DFT results

At the r2SCAN level, KInGe2O6 (C2/c) shows a computed largest Eg near the Fermi energy of 3.257 eV and a computed HOMO-LUMO gap of 3.257 eV. At the HSE06 level, Pb substituting for Al in CuZn2AlS4 (I-42m) (1 in 5) shows a computed largest Eg near the Fermi energy of 1.620 eV, a computed HOMO-LUMO gap of 0.593 eV, a total spin magnetic moment of the cell of 1 μ_B and a max. atomic spin moment ms of 0.146 μ_B. At the HSE06 level, an aluminum dopant on an indium site (Al_In) in Na5InS4 (P21/m) (1 in 4) shows a computed largest Eg near the Fermi energy of 3.227 eV and a computed HOMO-LUMO gap of 3.227 eV. According to HSE06, a neutral oxygen self-interstitial (O_i) in CdZn2O3 (P21) (24-atom cell) has a computed largest Eg near the Fermi energy of 2.000 eV and a computed HOMO-LUMO gap of 2.000 eV. At the PBEsol level, a neutral arsenic monovacancy (V_As) in Na4BaAs2 (R-3m) (28-atom cell) shows a computed largest Eg near the Fermi energy of 0.465 eV and a computed HOMO-LUMO gap of 0.000 eV. According to r2SCAN, Mg2MnO3 (Immm) has a computed largest Eg near the Fermi energy of 2.426 eV and a computed HOMO-LUMO gap of 2.426 eV. At the PBEsol level, a neutral gallium monovacancy (V_Ga) (next to 4 As) in In3Ga4P4As3 (R3m) (42-atom cell) (remark: doubtful: the moment doesn't fit the electron count, so bands are partly filled on this k-mesh) shows a computed largest Eg near the Fermi energy of 0.292 eV and a computed HOMO-LUMO gap of 0.000 eV. According to HSE06, a nickel dopant on a copper site (Ni_Cu) in YCu3Se3 (R-3) (1 in 12) (remark: doubtful: a hybrid seldom loses a moment, so this one has probably kept a false state from its start) has a computed largest Eg near the Fermi energy of 1.493 eV, a computed HOMO-LUMO gap of 0.000 eV, a total spin magnetic moment of the cell of 0.000 μ_B and a max. atomic spin moment ms of 0.000 μ_B. As measured, undoped YCu3Se3 (trigonal, P-3) has a band gap of 0.88 eV (thermal gap from conductivity). At the LC-ωPBE level, a fluorine dopant on a chlorine site (F_Cl) (2-fold site) in K2PuCl6 (C2/m) (1 in 24) (remark: doubtful) shows a computed largest Eg near the Fermi energy of 8.889 eV and a computed HOMO-LUMO gap of 8.889 eV. At the HSE06 level, an indium dopant on a tin site (In_Sn) (site 1 of 2) in MgGeSn2O6 (R3) (1 in 8) shows a computed largest Eg near the Fermi energy of 2.302 eV, a computed HOMO-LUMO gap of 0.000 eV, a total spin magnetic moment of the cell of 1 μ_B and a max. atomic spin moment ms of 0.108 μ_B. According to r2SCAN, Mn substituting for Cu (4-fold site) in alpha-Cu3V2O8 (P-1) (1 in 6) has a computed largest Eg near the Fermi energy of 0.716 eV and a computed HOMO-LUMO gap of 0.000 eV. Experimentally, undoped Cu3V2O8 (P-1) has a band gap of 2.18 eV (powder, diffuse reflectance). According to AM05, RbKAgP (P21/m) has a computed largest Eg near the Fermi energy of 1.169 eV and a computed HOMO-LUMO gap of 1.169 eV. According to PBE0, I substituting for Te (4-fold site) in CsGdZnTe3 (Cmcm) (1 in 18) has a computed largest Eg near the Fermi energy of 1.892 eV, a total spin magnetic moment of the cell of 43 μ_B and a max. atomic spin moment ms of 6.921 μ_B. Experimentally, undoped CsGdZnTe3 (orthorhombic, Cmcm) has a band gap of 2.12 eV (approximate). At the PBEsol level, a palladium dopant on a copper site (Pd_Cu) in chalcopyrite CuBSe2 (10% Pd) shows a computed largest Eg near the Fermi energy of 1.059 eV and a computed HOMO-LUMO gap of 0.000 eV. According to HSE06, CdZn3S2Se2 (Pm) has a computed largest Eg near the Fermi energy of 2.397 eV and a computed HOMO-LUMO gap of 2.397 eV. According to HSE06, MoCoGa (F-43m) has a computed largest Eg near the Fermi energy of 0.317 eV and a computed HOMO-LUMO gap of 0.317 eV. At the HSE06 level, a neutral barium-on-potassium antisite defect (Ba_K) in KBaHgSb (F-43m) (32-atom cell) shows a computed largest Eg near the Fermi energy of 1.048 eV and a computed HOMO-LUMO gap of 0.000 eV. At the PBEsol level, an indium dopant on a vanadium site (In_V) in TaVO5 (Pnma) (1 in 4) shows a computed largest Eg near the Fermi energy of 2.089 eV and a computed HOMO-LUMO gap of 0.000 eV. According to SOGGA11-X, a neutral lanthanum monovacancy (V_La) in La2FeAlO6 (I4/m) (40-atom cell) (remark: not the ground state; doubtful) has a computed largest Eg near the Fermi energy of 1.611 eV and a computed HOMO-LUMO gap of 0.000 eV. According to PBEsol+D3(BJ), Rb4AuBr3 (Cmmm) has a computed largest Eg near the Fermi energy of 3.360 eV and a computed HOMO-LUMO gap of 3.360 eV. At the HSE06 level, BaLa2O4 (Cmcm) shows a computed largest Eg near the Fermi energy of 4.001 eV and a computed HOMO-LUMO gap of 4.001 eV. According to GW (G0W0@r2SCAN), ordered W0.5Mo0.5Se0.5Te1.5 (Pmm2) has a computed largest Eg near the Fermi energy of 1.083 eV and a computed HOMO-LUMO gap of 1.083 eV. At the HSE06 level, Ge8S3Se4Te (Cm) shows a computed largest Eg near the Fermi energy of 0.365 eV and a computed HOMO-LUMO gap of 0.365 eV. At the HSE06 level, an indium dopant on an yttrium site (In_Y) in Y2C3N6 (R-3c) (1 in 8) shows a computed largest Eg near the Fermi energy of 4.676 eV and a computed HOMO-LUMO gap of 4.676 eV.